## MgPtNiIn (F-43m), +2% uniaxial strain along [111]
r2SCAN meta-GGA results
lattice constant a: 6.320 Å
density: 10.34 g/cm³
mean distance to the nearest neighbour: 2.717 Å
shortest distance from Mg to its first shell of neighbours: 2.713 Å
longest distance from Mg to its first shell of neighbours: 2.808 Å
mean transverse strain: -0.566 %

## Zr3PtNiAgAl3 (P-6)
r2SCAN meta-GGA results
lattice constant a: 6.770 Å
lattice constant c: 3.951 Å
density: 7.584 g/cm³
mean distance to the nearest neighbour: 2.621 Å

## TiMoS2Te2 (P-6m2)
rev-vdW-DF2 results
lattice constant a: 3.435 Å
lattice constant c: 12.70 Å
density: 5.923 g/cm³
mean distance to the nearest neighbour: 2.594 Å
shortest distance from Ti to its first shell of neighbours: 2.471 Å
longest distance from Ti to its first shell of neighbours: 2.471 Å

## D03 Cu3Sn
r2SCAN meta-GGA results
lattice constant a: 6.087 Å
density: 9.111 g/cm³
mean distance to the nearest neighbour: 2.636 Å
shortest distance from Sn to its first shell of neighbours: 2.636 Å
longest distance from Sn to its first shell of neighbours: 2.636 Å
lab value: a = 6.117 Å (D0_3); Cu3Sn (orthorhombic Cu3Ti type, Pmmn): density 8.9 g/cm³

## cubic perovskite SrNbO3 (Pm-3m)
r2SCAN meta-GGA results
lattice constant a: 4.038 Å
density: 5.762 g/cm³
mean distance to the nearest neighbour: 2.186 Å
shortest distance from O to its first shell of neighbours: 2.019 Å
longest distance from O to its first shell of neighbours: 2.019 Å
lab value: a = 4.02 Å (cubic perovskite)

## YO2 (C2/m)
r2SCAN meta-GGA results
lattice constant a: 6.721 Å
lattice constant b: 3.745 Å
lattice constant c: 6.186 Å
density: 5.193 g/cm³
mean distance to the nearest neighbour: 1.992 Å
β of the conventional cell: 96.66 °

## YAgO2 (P63/mmc)
DFT (PBEsol) results
lattice constant a: 3.488 Å
lattice constant c: 12.25 Å
density: 5.887 g/cm³
mean distance to the nearest neighbour: 2.090 Å

## PdNb2S6 (C2/m), pressure: 2 GPa
r2SCAN+D3(BJ) results
lattice constant a: 11.44 Å
lattice constant b: 3.254 Å
lattice constant c: 9.782 Å
density: 4.851 g/cm³
mean distance to the nearest neighbour: 2.391 Å
shortest distance from S to its first shell of neighbours: 2.319 Å

## V2MoTe6 (C2/m)
r2SCAN+D3(BJ) results
lattice constant a: 17.18 Å
lattice constant b: 3.551 Å
lattice constant c: 7.979 Å
density: 7.099 g/cm³
mean distance to the nearest neighbour: 2.622 Å
β of the conventional cell: 112.2 °

## Al7PAs6 (R3m), +2% biaxial strain in the (0001) plane
r2SCAN meta-GGA results
lattice constant a: 4.071 Å
lattice constant c: 67.83 Å
density: 3.424 g/cm³
mean distance to the nearest neighbour: 2.447 Å
shortest distance from Al to its first shell of neighbours: 2.374 Å
longest distance from Al to its first shell of neighbours: 2.483 Å

## CaSn2S3 (P-3m1), at 3 GPa
HSE06 hybrid DFT results
lattice constant a: 4.029 Å
lattice constant c: 9.961 Å
density: 4.432 g/cm³
mean distance to the nearest neighbour: 2.842 Å
shortest distance from Ca to its first shell of neighbours: 2.819 Å
longest distance from Ca to its first shell of neighbours: 2.819 Å

## Cs2RbScF6 (Fm-3m)
HSE06 hybrid DFT results
lattice constant a: 9.451 Å
density: 4.015 g/cm³
mean distance to the nearest neighbour: 2.357 Å

## LaNi7O12 (Im-3)
r2SCAN meta-GGA results
lattice constant a: 7.209 Å
density: 6.574 g/cm³
mean distance to the nearest neighbour: 1.911 Å
shortest distance from La to its first shell of neighbours: 2.599 Å
longest distance from La to its first shell of neighbours: 2.599 Å

## NpBr3 (P63/m)
DFT (PBEsol) results
lattice constant a: 7.787 Å
lattice constant c: 4.352 Å
density: 6.928 g/cm³
mean distance to the nearest neighbour: 3.003 Å
shortest distance from Br to its first shell of neighbours: 3.003 Å
longest distance from Br to its first shell of neighbours: 3.585 Å
lab value: a = 7.917, c = 4.382 Å (diffraction), density 6.62 g/cm³ (α, hexagonal)

## Ba2CdSe2F2 (P-4m2)
HSE06 hybrid DFT results
lattice constant a: 4.277 Å
lattice constant c: 9.635 Å
density: 5.493 g/cm³
mean distance to the nearest neighbour: 2.666 Å
shortest distance from Ba to its first shell of neighbours: 2.639 Å
longest distance from Ba to its first shell of neighbours: 2.639 Å

## AuS2Cl (C2221)
HSE06+D3 results
lattice constant a: 8.213 Å
lattice constant b: 10.93 Å
density: 4.885 g/cm³
mean distance to the nearest neighbour: 2.156 Å
shortest distance from Au to its first shell of neighbours: 2.335 Å
longest distance from Au to its first shell of neighbours: 2.466 Å

## Pb4SnS3Se2 (I4/mmm), -1% uniaxial strain along [110]
HSE06 hybrid DFT results
lattice constant a: 4.240 Å
lattice constant c: 30.14 Å
density: 7.365 g/cm³
mean distance to the nearest neighbour: 2.958 Å
shortest distance from Sn to its first shell of neighbours: 2.975 Å
longest distance from Sn to its first shell of neighbours: 3.015 Å

## MgC2 (P42/mnm), (110) in-plane biaxial strain of +0.75%
HSE06 hybrid DFT results
lattice constant a: 3.936 Å
lattice constant c: 4.979 Å
density: 2.080 g/cm³
mean distance to the nearest neighbour: 1.550 Å
shortest distance from C to its first shell of neighbours: 1.244 Å
longest distance from C to its first shell of neighbours: 1.246 Å
lab value: unstrained MgC2 (P42/mnm): a = 3.934, c = 5.021 Å (powder, diffraction); unstrained MgC2 (tetragonal, P42/mnm): density 2.1 g/cm³

## Sr2CoO2Cl2 (I4/mmm)
r2SCAN+rVV10 results
lattice constant a: 4.029 Å
lattice constant c: 15.09 Å
density: 4.572 g/cm³
mean distance to the nearest neighbour: 2.383 Å
lab value: a = 4.063, c = 15.125 Å (powder X-ray diffraction)

## Y2Mn2Ga2B (C2/m), (100) in-plane biaxial strain of +0.5%
r2SCAN meta-GGA results
lattice constant a: 10.43 Å
lattice constant b: 3.771 Å
lattice constant c: 7.134 Å
density: 6.200 g/cm³
mean distance to the nearest neighbour: 2.291 Å
shortest distance from Ga to its first shell of neighbours: 2.450 Å

## TaVGe (Imma)
r2SCAN meta-GGA results
lattice constant a: 4.943 Å
lattice constant b: 5.166 Å
lattice constant c: 7.044 Å
density: 11.24 g/cm³
mean distance to the nearest neighbour: 2.631 Å
shortest distance from Ge to its first shell of neighbours: 2.509 Å

## CaSn2Te3 (P-3m1), (0001) in-plane biaxial strain of +2%
HSE06 hybrid DFT results
lattice constant a: 4.603 Å
lattice constant c: 10.89 Å
density: 5.486 g/cm³
mean distance to the nearest neighbour: 3.213 Å
shortest distance from Sn to its first shell of neighbours: 3.204 Å
longest distance from Sn to its first shell of neighbours: 3.230 Å

## CsCl-type SrTe (Pm-3m), pressure: 1 GPa
HSE06 hybrid DFT results
lattice constant a: 4.034 Å
density: 5.443 g/cm³
mean distance to the nearest neighbour: 3.494 Å
shortest distance from Te to its first shell of neighbours: 3.494 Å
longest distance from Te to its first shell of neighbours: 3.494 Å
change in volume: -2.442 %
lab value: SrTe (rock-salt, Fm-3m) at ambient pressure: density 4.83 g/cm³

## SrB2PbO6 (R-3), (0001) in-plane biaxial strain of -1.5%
HSE06 hybrid DFT results
lattice constant a: 4.948 Å
lattice constant c: 17.64 Å
density: 5.493 g/cm³
mean distance to the nearest neighbour: 1.564 Å
shortest distance from O to its first shell of neighbours: 1.372 Å
longest distance from O to its first shell of neighbours: 1.372 Å

## WMo2S2Se4 (Cm), (001) in-plane biaxial strain of -1.2%
HSE06+D3 results
lattice constant a: 15.75 Å
lattice constant b: 3.187 Å
lattice constant c: 7.492 Å
density: 7.299 g/cm³
mean distance to the nearest neighbour: 2.446 Å
shortest distance from Se to its first shell of neighbours: 2.493 Å

## DyPtSb (I-4m2), uniaxial strain ∥ [001]: -1%
DFT (PBEsol) results
lattice constant a: 4.634 Å
lattice constant c: 6.492 Å
density: 11.42 g/cm³
mean distance to the nearest neighbour: 2.829 Å
shortest distance from Pt to its first shell of neighbours: 2.829 Å
longest distance from Pt to its first shell of neighbours: 2.829 Å

## CBrN (P4/nmm), at 1 GPa
HSE06+D3 results
lattice constant a: 4.783 Å
lattice constant c: 5.719 Å
density: 2.689 g/cm³
mean distance to the nearest neighbour: 1.362 Å
shortest distance from C to its first shell of neighbours: 1.157 Å
longest distance from C to its first shell of neighbours: 1.157 Å
lab value: CBrN (Pmmn) at ambient pressure: density 2.01 g/cm³ (291 K)

## C8H18N2Te4 (C2/m), (100) in-plane biaxial strain of -0.75%
r2SCAN+D3(BJ) results
lattice constant a: 16.17 Å
lattice constant b: 7.423 Å
lattice constant c: 7.360 Å
density: 2.459 g/cm³
mean distance to the nearest neighbour: 1.229 Å
shortest distance from H to its first shell of neighbours: 1.056 Å

## Y4Zn3Ga (R-3m), pressure: 3 GPa
r2SCAN meta-GGA results
lattice constant a: 4.971 Å
lattice constant c: 24.40 Å
density: 5.928 g/cm³
mean distance to the nearest neighbour: 3.022 Å
shortest distance from Y to its first shell of neighbours: 2.999 Å
longest distance from Y to its first shell of neighbours: 3.104 Å

## NaBaSrO6At (F-43m)
DFT (PBEsol) results
lattice constant a: 8.373 Å
density: 6.267 g/cm³
mean distance to the nearest neighbour: 2.198 Å

## YAlTa2O8 (I-4)
r2SCAN meta-GGA results
lattice constant a: 4.978 Å
lattice constant c: 10.48 Å
density: 7.745 g/cm³
mean distance to the nearest neighbour: 1.896 Å

## FeZn13 (C2/m), +1.2% biaxial strain in the (001) plane
r2SCAN meta-GGA results
lattice constant a: 10.73 Å
lattice constant b: 7.575 Å
lattice constant c: 4.955 Å
density: 7.609 g/cm³
mean distance to the nearest neighbour: 2.532 Å
shortest distance from Zn to its first shell of neighbours: 2.478 Å
lab value: FeZn13 (C2/m): a = 13.408, b = 7.605, c = 5.074 Å (X-ray diffraction, on the paper's own axes); unstrained FeZn13 (monoclinic, C2/m): density 7.18 g/cm³